How well do first-principles methods describe C11H10N2O (Cc)?

Volume
- calculated, r2SCAN+rVV10: 8.64 Å³/atom
- expt.: 9.09 Å³/atom (273 K, diffraction)